Computed values

## Sb₄O₅Br₂ (P2₁/c)
r2SCAN+SOC results
theoretical widest gap near the Fermi level: 2.583 eV
theoretical gap between filled and empty levels: 2.583 eV
expt.: band gap 3.4 eV (powder, UV-vis absorption edge)

## CoC₆N₆H₈O₂ (C2/m), V_H× (site 2 of 3), 46-atom cell
vdW-DF2 results
remark: doubtful: the moment doesn't fit the electron count, so bands are partly filled on this k-mesh
theoretical widest gap near the Fermi level: 1.239 eV
theoretical gap between filled and empty levels: 0.000 eV

## ordered ZnS₀.₄Se₀.₂Te₀.₄ (Cm), V_Te× (site 2 of 2), 30-atom cell
SCAN0 results
theoretical widest gap near the Fermi level: 2.988 eV
theoretical gap between filled and empty levels: 2.988 eV

## MgPbSSe (P2/m)
HSE06 results
theoretical widest gap near the Fermi level: 1.233 eV
theoretical gap between filled and empty levels: 1.233 eV

## double perovskite Ba₂ScSbO₆, S_O, 1 in 24
LDA results
theoretical widest gap near the Fermi level: 2.800 eV
theoretical gap between filled and empty levels: 2.800 eV
expt.: undoped Ba2ScSbO6 (Fm-3m): band gap 4.2 eV (powder, diffuse reflectance)

## O3-LiCrO₂, N_O, 1 in 14
PBEsol results
remark: not the ground state
theoretical widest gap near the Fermi level: 0.355 eV
theoretical gap between filled and empty levels: 0.348 eV

## CaHOAt (C2/m), I_At, 1 in 8
DD-RSH-CAM results
theoretical widest gap near the Fermi level: 4.541 eV
theoretical gap between filled and empty levels: 4.541 eV

## NiF2 (Cmmm)
HSE06 results
theoretical widest gap near the Fermi level: 5.990 eV
theoretical gap between filled and empty levels: 5.990 eV
largest spin moment on one atom: 1.783 μB
expt.: NiF2 (P42/mnm): band gap 9.0 eV; NiF2 (rutile, P42/mnm): ordered moment 2 μB (for Ni)

## Ga₂S₂Te (I4₁md)
r2SCAN+D3(BJ) results
theoretical widest gap near the Fermi level: 2.475 eV
theoretical gap between filled and empty levels: 2.475 eV

## ordered Ga₀.₈Al₀.₂N (Imm2), B_Ga (site 2 of 2), 5% B
HSE06 results
theoretical widest gap near the Fermi level: 3.546 eV
theoretical gap between filled and empty levels: 3.546 eV
expt.: Ga0.8Al0.2N (alloy, P63mc): band gap 3.81 eV (film, photoluminescence peak)

## YInAl₂N₄ (I-4), Oᵢ×, 40-atom cell
HSEsol results
theoretical widest gap near the Fermi level: 2.913 eV
theoretical gap between filled and empty levels: 2.913 eV

## SrCu2B2O6 (I4/mcm), Ba substituting for Sr, 1 in 4
r2SCAN results
remark: not the ground state
theoretical widest gap near the Fermi level: 1.048 eV
theoretical gap between filled and empty levels: 1.048 eV

## In₂AlN₃ (Cm)
r2SCAN results
theoretical widest gap near the Fermi level: 0.975 eV
theoretical gap between filled and empty levels: 0.975 eV

## CdGeP₂ chalcopyrite, Si_P, 25% Si
PBEsol results
theoretical widest gap near the Fermi level: 0.268 eV
theoretical gap between filled and empty levels: 0.000 eV
expt.: undoped CdGeP2 (I-42d): band gap 1.8 eV

## CdIn₂O₄ (I4₁/amd), Ti_Cd, 1 in 4
HSE06 results
theoretical widest gap near the Fermi level: 2.204 eV
theoretical gap between filled and empty levels: 0.000 eV

## beta-Ga2Se3 (Cc), Co substituting for Ga (site 2 of 2), 1 in 12
HSE06 results
theoretical widest gap near the Fermi level: 1.686 eV
theoretical gap between filled and empty levels: 0.367 eV
net spin moment of the cell: 2 μB
largest spin moment on one atom: 2.453 μB
expt.: undoped Ga2Se3 (β, Cc): band gap 1.98 eV (300 K, electrical)